RuFe₂ZnC in P4/mmm, #123 | LDA+SOC | net magnetic moment 0.7 μB/atom
CaPbAl₂O₅ in Cm, #8 | MGGAC | mean electron effective mass 0.44 m_e
CdMg5S5Se in P3m1 | PET-OMAD-S (machine-learned potential) | bulk modulus 54 GPa
IrAgS₄ in P2/m, #10 | hybrid DFT (HSE06) | theoretical smallest direct gap 1.087 eV
Mg2GeS4 in P-3m1 | DFT (r2SCAN) | hole mass (harmonic mean over directions) 2.099 m_e | shear modulus (Hill average) 29.17 GPa | Young's modulus (Hill average) 74.80 GPa | elastic constant C11 85.08 GPa | elastic constant C12 40.73 GPa
CdAl2SnO6 in P-3m1, -1% biaxial strain in the (0001) plane | hybrid DFT (HSE06) | theoretical band gap 0.5 eV
SrCuPb in P63/mmc | HSEsol (remark: doubtful: it relaxed to a cell whose proportions differ from the given one's by over 8%) | theoretical band gap 0.0 eV
In₃Al₂N₄Sb in R3m, #160 | SevenNet-l3i5 (machine-learned potential) | volume 17 Å³/atom
Ba2AgCd4Al3 in P-4m2, on the lattice of Ba2AgIn4Al3 | hybrid DFT (HSE06) | theoretical band gap 0.0 eV
BaSrAgP in F-43m, #216 | AM05 | volume 28 Å³/atom
VCoSi in P-62m, #189, on the lattice of MnCoSi | DFT-PBEsol | density of states within about 0.2 eV of the Fermi level 1.091 states/eV per atom | spin polarisation near the Fermi level -1.81 % | largest spin moment on one atom 0.036 μB
CoCuInSb in P2/m | hybrid DFT (HSE06) | theoretical band gap 0.0 eV
MnCd₂ in P4/mmm, #123, on the lattice of MnAl2 | DFT (r2SCAN) (remark: doubtful) | elastic constant C33 410.3 GPa | elastic constant C44 97.06 GPa | Poisson's ratio (Hill average) 0.363 | longitudinal speed of sound in a polycrystal 5.666 km/s | transverse speed of sound in a polycrystal 2.627 km/s | elastic Debye temperature 347.6 K
Au6Pd2Sn3Sb in Pmm2 | vdW-DF-cx | density of states within about 0.4 eV of the Fermi level 0.437 states/eV per atom
Na₅LiSbAs in R3m, #160 | PET-OMat-S (machine-learned potential) | elastic constant C44 4.27 GPa | Poisson's ratio (Hill average) 0.321 | longitudinal speed of sound in a polycrystal 3.364 km/s | transverse speed of sound in a polycrystal 1.726 km/s | elastic Debye temperature 193.1 K
C2H6Zn in P21/c, at 2 GPa | rVV10 (remark: doubtful: it relaxed to a cell whose proportions differ from the given one's by over 8%) | volume 8 Å³/atom; vs experimental value: C2H6Zn (P21/c) at ambient pressure: volume = 10.61 Å³/atom (150 K, diffraction)
MgPt₄Ga₃ in R-3m, #166, at 8 GPa | hybrid DFT (HSE06) | theoretical band gap 0.0 eV
ScMo2AlIn3 in Cmmm, Cmmm order with 25% unlike pairs | DFT (r2SCAN) | formation energy -0.1 eV/atom
orthorhombic tungstic oxide in Pbcn, #60, +2.4% uniaxial strain along [001] | PET-OMat-S (machine-learned potential) (remark: doubtful) | energy relative to the unstrained cell 5.854 meV/atom | uniaxial stress, positive in tension 4.606 GPa
ordered In₀.₂Ga₀.₈N in Cm, #8, at 3 GPa | hybrid DFT (HSE06) | theoretical smallest direct gap 2.309 eV; vs experimental value: In0.2Ga0.8N (alloy, P63mc): band gap = 2.58 eV (film, 51 nm, band-edge photoluminescence peak)
SrGeSb₂O₈ in C2/m, #12 | DD-r2SCANH | theoretical smallest direct gap 4.712 eV
TaNb₂WC₄ in R-3m, #166, R-3m order with 40% unlike pairs | hybrid DFT (HSE06) | density of states within about 0.4 eV of the Fermi level 0.314 states/eV per atom
YFeZn5 in P4/mmm | PBEsol+DMFT (remark: not the ground state) | largest lasting moment of a d shell in the paramagnet 1.396 μB | largest instantaneous moment of a d shell 2.025 μB | mass enhancement of the quasiparticles 2.479
ZnO₂ (zinc peroxide) in Pa-3, #205 | DFT-PBEsol | shear modulus (Hill average) 67.82 GPa | Young's modulus (Hill average) 178.1 GPa | elastic constant C11 249.4 GPa | elastic constant C12 113.8 GPa | elastic constant C44 67.84 GPa